DFT results

Q: What does DFT-PBEsol give for the (010) surface plane of Al3 La3 Si1 (#44) (film thickness 6.6 Å)?
A: The work function is 3.3 eV.

Q: What does DFT-PBEsol give for CoIn8 (P-62m)?
A: The elastic constant C33 is 70.62 GPa, the elastic constant C44 is 26.16 GPa, the Poisson's ratio (Hill average) is 0.383, the longitudinal speed of sound in a polycrystal is 3.039 km/s, the transverse speed of sound in a polycrystal is 1.322 km/s and the elastic Debye temperature is 156.8 K.

As measured, CuSiO3 (dehydrated dioptase, R-3) has a band gap of 3.52 eV (powder, 300 K, UV-VIS reflectance).
Q: What does DFT-HSE06 give for CuSiO3 (Pmma) (remark: not the ground state; doubtful)?
A: The calculated widest gap near the Fermi level is 3.791 eV.

Task: estimate the HSE12 result for the (10-10) surface plane of Mg1 Rh2 (#194) (film thickness 13.2 Å).
Answer: calculated band gap 0.0 eV

Task: estimate the DFT-r2SCAN result for Mn3Ga4 (R-3m).
Answer: calculated band gap 0.0 eV

Task: estimate the vdW-DF3-opt2 result for Ga_Sn (next to 6 S) in Nb1 S5 Se1 Sn2 (#1) (1 of 8 replaced).
Answer: density of states within about 0.4 eV of the Fermi level 0.244 states/eV per atom

Q: What does DFT-r2SCAN give for Pd_Fe in L10 NiFe (doped with 25% palladium)?
A: The density of states within about 0.4 eV of the Fermi level is 0.591 states/eV per atom, the spin polarisation near the Fermi level is -57.46 %, the net spin moment of the cell is 12.39 μB and the largest spin moment on one atom is 3.261 μB.

Q: What does DFT-PBEsol give for the (110) surface plane of Al2 In1 Ni3 (#123) (film thickness 6.2 Å) (remark: doubtful)?
A: The density of states within about 0.2 eV of the Fermi level is 0.567 states/eV per atom.

Task: estimate the DFT-PBEsol result for Cu8 Si1 (#139).
Answer: bulk modulus 169 GPa

Task: estimate the DFT-HSE06 result for neutral Va_In (site 2 of 7) in In7 P2 Sb5 (#1) (supercell of 28 atoms).
Answer: calculated gap between filled and empty levels 0.000 eV

Task: estimate the DFT-r2SCAN result for TaPt (Pmma).
Answer: lattice constant a 4.648 Å, lattice constant b 2.783 Å, lattice constant c 5.005 Å, density 19.29 g/cm³, mean distance to the nearest neighbour 2.783 Å and shortest distance between two atoms 2.783 Å

Q: What does DFT-r2SCAN give for In2 Mg5 Rh1 (#38)?
A: The formation energy is -0.2 eV/atom.

Task: estimate the DFT-r2SCAN result for O2 Pr2 S1 (#164).
Answer: volume 19 Å³/atom

Q: What does DFT-r2SCAN give for Pb substituting for Al (site 3 of 5) in Ga2Al5Sb7 (R3m) (6.67% Pb)?
A: The lattice constant a is 4.385 Å, the lattice constant c is 75.15 Å, the mean distance from the doped site to its 4 nearest neighbours is 2.947 Å and the change in volume per atom is 1.700 %.

Q: What does DFT (LDA) give for Ir1 Rh2 Zn1 (#139)?
A: The density of states within about 0.2 eV of the Fermi level is 0.761 states/eV per atom and the mean Fermi velocity is 3.479 10⁵ m/s.

Task: estimate the DFT-HSE06 result for ordered Ga0.2Al0.8P0.4Sb0.6 (#8).
Answer: formation energy -0.4 eV/atom

Task: estimate the r2SCAN+D4 result for the (100) surface of Cu7Al3 (C2/m) (6.4 Å film).
Answer: surface energy 2.0 J/m2

Q: What does DFT-HSE06 give for ordered BaHf0.5Zr0.5F6 (#21)?
A: The energy of mixing from BaZrF6 and BaHfF6 in the Cmme structure is 0.041 meV/atom.

Q: What does DFT-r2SCAN give for the (100) surface plane of Co1 Ni1 Ru1 (#12) (film thickness 20.9 Å)?
A: The surface energy is 2.5 J/m2.

Task: estimate the r2SCAN+rVV10 result for the (001) surface of ZrNiGe (Pnma) (7.3 Å film).
Answer: work function 3.5 eV

Q: What does DFT-HSE06 give for Ge_Sn (site 1 of 3) in F5 O1 Sn2 (#12) (doped with 12.5% germanium)?
A: The lattice constant a is 9.161 Å, the lattice constant b is 6.556 Å, the lattice constant c is 8.509 Å, the mean distance from the doped site to its 6 nearest neighbours is 1.862 Å and the change in volume per atom is -2.624 %.

Q: What does r2SCAN+D3(BJ)-ATM give for NbPdSi (Pnma)?
A: The volume is 15 Å³/atom.

Task: estimate the DFT-r2SCAN result for the (110) surface of Co4Cu (I4/m) (11.7 Å film).
Answer: mean distance to the nearest neighbour 2.397 Å, distance between the film's outermost nuclei 10.65 Å and shortest distance between two atoms 2.309 Å

Task: estimate the optB88-vdW result for the (111) surface plane of L12 ScRh3 (film thickness 9.0 Å).
Answer: density of states within about 0.2 eV of the Fermi level 0.917 states/eV per atom